When magnesium orthogermanate (Mg2GeO4) (Fd-3m) is calculated with DFT-HSE06, the calculated band gap is 5.21 eV. Measurements on Mg2GeO4 (spinel, Fd-3m) find an optical gap of 5.1 eV (film, spectroscopic ellipsometry). We ran GW (G₀W₀@r2SCAN) on Pb2Cd2Se3Te (Pm) and found that its calculated band gap is 1.34 eV. When Cu2NiSiS4 (I-42m) is calculated with DFT-HSE06 (remark: not the ground state), the calculated band gap is 0.00 eV. When Zr3IrRhNiAl3 (P-6) is calculated with DFT-HSE06, the calculated band gap is 0.00 eV. When Sr2WO5 (C2/c) (+2.4% equibiaxial strain in (001)) is calculated with DFT-r2SCAN, the calculated band gap is 2.67 eV. In experiments on unstrained Sr2WO5 (Pna21), the band gap is 4.0 eV (powder, UV-vis diffuse reflectance). We ran DFT-HSE06 on CaAsN (P2_1/m) and found that its calculated band gap is 0.00 eV. We ran RS-DDH on high-temperature tetragonal niobium oxyphosphate and found that its calculated band gap is 5.75 eV. When antiperovskite Sr3SnO (Pm-3m) is calculated with DFT-HSE06, the calculated band gap is 0.18 eV.